Calculated properties

compound  symmetry  system  experimental value  method  remark  result
orthorhombic FeCoPtNi  Pmmm  -  -  LDA  -  density of electronic states g(E) within roughly 0.4 eV on either side of the Fermi level 0.942 states/eV per atom; DOS spin polarization near EF -41.88 %; largest atomic spin magnetic moment 2.801 Bohr magnetons
wurtzite InN  P63mc  -  band gap = 0.7 eV (wurtzite, 298 K, approximate)  LDA (VWN)  -  computed band gap 0.00 eV
tetragonal NiPtFe2  P4/mmm  (1,1) superlattice  -  PBEsol+SOC  -  total magnetic moment per atom 1.64 Bohr magnetons per atom
nickel dibromide  -  2D slab, bilayer, parallel stacking, Br above subsurface Br  -  PBE+D3(BJ)  -  E_vac − E_VBM 5.91 eV
PdBrCl  P3m1  3 + 3 superlattice  -  rev-vdW-DF2  -  atomic volume 22.5 Å³ per atom
orthorhombic HfBiZn  Pmmn  (2,2) superlattice  -  r2SCAN  -  density 10.19 g cm⁻³; average nearest-neighbour interatomic distance 2.943 Å; unit cell dimension a 3.241 Å; unit cell dimension b 10.03 Å; lattice parameter c 9.081 Å; average distance from Bi to its 4 nearest neighbors 3.111 Å
hexagonal WSiC2  P6_3mc  -  -  PW91  -  density of electronic states g(E) within roughly 0.4 eV on either side of the Fermi level 0.404 states/eV per atom
MoSSe  -  2D slab, two monolayers stacked with a 180° twist, sulfur above molybdenum  -  r2SCAN  doubtful  electron affinity (EA) 3.70 eV
orthorhombic TaWMo4  Cmme  (2,2) superlattice  -  PET-MAD-S 1.6 (machine-learned potential)  -  atomic volume 16.1 Å³ per atom
monoclinic Al2Ga2P2AsSb  Cm  (2,2) superlattice  -  PBEsol  -  directional harmonic mean hole mass ⟨1/mh*⟩⁻¹ 0.187 m0
hexagonal V3Mn3SnPb  P-6m2  (1,1) superlattice  -  r2SCAN  doubtful  total magnetic moment per atom 0.49 Bohr magnetons per atom
monoclinic Pt3PdSi2Ge2  Pm  (1,1) superlattice  -  AM05  doubtful: it includes the strain energy of another functional's geometry  ΔEf -0.56 eV atom⁻¹
tetragonal MgGeAsP  P-4  (2,2) superlattice  -  MACE-MPA-0 (machine-learned potential)  -  atomic volume 23.9 Å³ per atom
monoclinic AgCuIn2Se2S2  C2  (1,1) superlattice  -  PBE  -  ΔEf -0.44 eV atom⁻¹
half-Heusler LuPtBi  F-43m  -  -  SevenNet-l3i5 (machine-learned potential)  -  atomic volume 24.8 Å³ per atom
ZrTiGe2  Amm2  -  -  PET-MAD-S 1.6 (machine-learned potential)  -  atomic volume 17.5 Å³ per atom
tetragonal TiGaAl2Sb2As2  P-4m2  (2,2) superlattice  -  PET-OMat-S (machine-learned potential)  -  G_Hill 18.88 GPa; Young's modulus (Voigt–Reuss–Hill average) 50.74 GPa; elastic stiffness c11 91.00 GPa; elastic stiffness c12 28.07 GPa; elastic stiffness c13 44.49 GPa; elastic stiffness c33 71.36 GPa
orthorhombic CsAuTe  Pmma  -  volume = 39.55 Å³/atom (diffraction)  PET-OMat-S (machine-learned potential)  doubtful: it relaxed to a cell whose proportions differ from the given one's by over 8%  atomic volume 43.5 Å³ per atom
HfNbCN  P3m1  -  -  PET-OMAD-S (machine-learned potential)  -  ΔEf -1.20 eV atom⁻¹
tetragonal molybdic oxide  P4/nmm  -  MoO3 (Pnma): volume = 12.69 Å³/atom (diffraction)  r2SCAN  -  atomic volume 14.2 Å³ per atom
orthorhombic Rb2Li2SeS  Pmm2  (3,3) superlattice  -  PBEsol  -  directional harmonic mean hole mass ⟨1/mh*⟩⁻¹ 1.026 m0
indium(II) selenide  -  2D slab, 2L, θ = 180°, Se atop Se  -  PBE+D3(BJ)  -  unit cell dimension a 4.010 Å; average nearest-neighbour interatomic distance 2.655 Å; out-of-plane distance between the outermost atoms 14.47 Å; vertical separation of the two layer centers 9.086 Å
hexagonal TaInS2  P-6m2  -  -  MACE-MPA-0 (machine-learned potential)  -  ΔEf -0.88 eV atom⁻¹
tetragonal MnCoPtNi  P4/mmm  -  -  PBE  -  atomic volume 12.6 Å³ per atom